Calculated properties

* HgBeTe2 [I-42d]: an optimally tuned hybrid with spin-orbit coupling computed band gap 1.81 eV
* Y<sub>2</sub>In [P6<sub>3</sub>/mmc], (11-20)-oriented surface: RPBE (remark: on (11−20), next to Y) barrier to splitting gaseous CH4 in RPBE 0.788 eV, transition-state energy for splitting CH4 in RPBE 0.79 eV, energy of CH4's fragments side by side in RPBE -0.31 eV
* Fe4Al3 [I4/mmm]: r2SCAN density 5.67 g/cm³, energy above competing phases 38 meV/atom, cohesive energy 4.40 eV/atom, states at Fermi level 0.33 per eV per atom
* Sr<sub>2</sub>ZnTeO<sub>6</sub> [C2/m]: HSE06 computed least direct gap 3.54 eV [measured: band gap = 4.14 eV (powder, 298 K, diffuse reflectance)]